DFT-r2SCAN predicts that fluorite CdF$_2$ (111) (15.8 Å thin film) has a computed E$_g$^dir of 4.177 eV. In experiments on bulk CdF2 (Fm-3m), the smallest direct gap is 8.7 eV.
SCAN predicts that Al$_2$AsSb (11$\bar{2}$0) (R3m, #160) (4.2 Å thin film) has a computed E$_g$^dir of 2.098 eV.
DFT-HSE06 predicts that a sheet of rhombohedral SbI3 (R-3) (2 layers) has a computed E$_g$^dir of 2.717 eV. Experimentally, bulk SbI3 (R-3) has a band gap of 2.2 eV.
HSE06@PBE predicts that CdZrN$_2$ (10$\bar{1}$0) (R$\bar{3}$m, #166) (3.8 Å thin film) has a computed E$_g$^dir of 1.282 eV.
HSEsol gives ilmenite-type MgGeO$_3$ (0001) (13.8 Å thin film) a computed E$_g$^dir of 5.595 eV. In the lab, bulk MgGeO3 (Pbca) shows an optical gap of 5.68 eV (polycrystal, 295 K, diffuse reflectance).
PBE0@PBE gives the (100) surface of SnGeO4 (Cmmm) (13.1 Å film) a computed E$_g$^dir of 2.849 eV.
DFT (LDA) predicts that InAl$_3$As$_4$ (010) (Cm, #8) (6.1 Å thin film) has a computed E$_g$^dir of 0.382 eV.
PBE0@PBE predicts that the (100) surface of Al2BN3 (Cmc21) (8.9 Å film) has a computed E$_g$^dir of 4.601 eV.
PBE+D3(BJ) predicts that a free-standing 2D crystal of Ti$_2$N$_2$ClBr (Pmm2, #25) (thickness of 2 layers) has a computed E$_g$^dir of 0.205 eV.
PBE0 gives ScCdInO$_4$ (11$\bar{2}$0) (R3m, #160) (5.1 Å thin film) a computed E$_g$^dir of 3.710 eV.
HSE06@PBE gives the (010) surface of SrSiN2 (P21/c) (3.6 Å film) a computed E$_g$^dir of 2.568 eV. Measurements on bulk SrSiN2 (P21/c) find a band gap of 4.2 eV (powder, diffuse reflectance).
DFT-PBEsol predicts that AlB$_2$N$_3$ (010) (Cc, #9) (4.0 Å thin film) has a computed E$_g$^dir of 2.501 eV.